Calculated properties

Task: estimate the DFT (r2SCAN) result for CaCo5As3 in Cmcm.
Answer: magnetic moment 0.00 μ_B/atom

Task: estimate the DFT (r2SCAN) result for EuGaSn in P63/mmc.
Answer: magnetic moment 0.00 μ_B/atom

Task: estimate the r2SCAN+rVV10 result for Cs3Bi2UTe6 in C2/m.
Answer: magnetic moment 0.00 μ_B/atom

Q: What does r2SCAN+U+rVV10 give for RbRhVCl6 in P312?
A: The magnetic moment is 0.33 μ_B/atom.

Task: estimate the r2SCAN+rVV10 result for HfVTe4 in P2/m.
Answer: magnetic moment 0.25 μ_B/atom

Task: estimate the DFT (r2SCAN) result for EuCo8P5 in Pmmn.
Answer: magnetic moment 0.83 μ_B/atom

Task: estimate the DFT (r2SCAN) result for Nb2MnRh5 in Pbam.
Answer: magnetic moment 0.00 μ_B/atom

Task: estimate the r2SCAN+U result for Rb2NiF4 in I4/mmm.
Answer: magnetic moment 0.00 μ_B/atom

Task: estimate the r2SCAN+U result for GaPuO3 in Pnma.
Answer: magnetic moment 1.00 μ_B/atom

Task: estimate the DFT (r2SCAN) result for CePtGa3 in I4mm.
Answer: magnetic moment 0.00 μ_B/atom

Q: What does r2SCAN+U give for K2Np3O8(TeO3)2 in P-1?
A: The magnetic moment is 0.05 μ_B/atom.

Q: What does DFT (r2SCAN) give for Y5Ga4 in C2/m?
A: The magnetic moment is 0.16 μ_B/atom.

Q: What does DFT (r2SCAN) give for CaYNb2O7 in Imma?
A: The magnetic moment is 0.00 μ_B/atom.

Task: estimate the r2SCAN+rVV10 result for MnFeS2 in P-4m2.
Answer: magnetic moment 0.25 μ_B/atom

Q: What does DFT (r2SCAN) give for FePd3Sb8 in R-3?
A: The magnetic moment is 0.00 μ_B/atom.

Task: estimate the DFT (r2SCAN) result for Mn3Fe3Ge2 in P-6m2.
Answer: magnetic moment 1.33 μ_B/atom

Task: estimate the r2SCAN+U result for CuFe3(PO4)4 in Pm.
Answer: magnetic moment 0.12 μ_B/atom

Q: What does DFT (r2SCAN) give for MnPtSi in P-6m2?
A: The magnetic moment is 1.24 μ_B/atom.
Experiment gives MnPtSi (orthorhombic TiNiSi-type, Pnma) a saturation moment per atom of 1 μB (in a saturating field, 2 K, pulsed-field magnetisation up to 600 kOe).

Q: What does r2SCAN+U give for TlBa2CuHgO5 in I4mm?
A: The magnetic moment is 0.00 μ_B/atom.

Task: estimate the DFT (r2SCAN) result for Rb3NpO4(OH)2·3H2O in C2/c.
Answer: magnetic moment 0.00 μ_B/atom

Q: What does r2SCAN+rVV10 give for TlCeZnSe3 in Cmcm?
A: The magnetic moment is 0.00 μ_B/atom.

Task: estimate the DFT (r2SCAN) result for GdRu2 in P63/mmc.
Answer: magnetic moment 2.08 μ_B/atom
Experimentally, it has a saturation moment per atom of 2.1 μB (MgZn2 type, 0 K).

Task: estimate the r2SCAN+rVV10 result for K4ThPu3S8 in R-3m.
Answer: magnetic moment 1.00 μ_B/atom

Q: What does DFT (r2SCAN) give for MgTi5Pd6 in Immm?
A: The magnetic moment is 0.00 μ_B/atom.

Task: estimate the DFT (r2SCAN) result for MnPdPtIn in I-4m2.
Answer: magnetic moment 0.00 μ_B/atom

Task: estimate the DFT (r2SCAN) result for Y3CoGa5 in P-62m.
Answer: magnetic moment 0.00 μ_B/atom

Task: estimate the DFT (r2SCAN) result for Co2Ge in Pnma.
Answer: magnetic moment 0.57 μ_B/atom

Task: estimate the r2SCAN+U result for Na2LiMnCl6 in P1.
Answer: magnetic moment 0.40 μ_B/atom

Q: What does DFT (r2SCAN) give for CaSn2F11 in Ibam?
A: The magnetic moment is 0.07 μ_B/atom.

Q: What does r2SCAN+rVV10 give for NaGdBr4 in P-1?
A: The magnetic moment is 1.17 μ_B/atom.

Task: estimate the DFT (r2SCAN) result for Sr2MnPd3Ge4 in P-4m2.
Answer: magnetic moment 0.36 μ_B/atom

Q: What does r2SCAN+rVV10 give for K2AgPuCl8 in P2/m?
A: The magnetic moment is 0.25 μ_B/atom.